According to RPA@r2SCAN, orthorhombic Al1 Cu1 Ni2 (Pmmm) has a formation energy of -0.33 eV/atom. Experiment gives Al1 Cu1 Ni2 (alloy, Pm-3m) a formation enthalpy of -155.6 kJ/mol (high-temperature direct reaction calorimetry).
According to GGA-PBEsol, Rh6Al2B (Fm-3m) has a formation energy of -0.53 eV/atom.
According to AM05, Hf4Si3Ge (Pm) has a formation energy of -0.88 eV/atom.
At the SevenNet-0 (machine-learned potential) level, trigonal Ge1 Hf2 N4 (P-3m1) shows a formation energy of -0.89 eV/atom.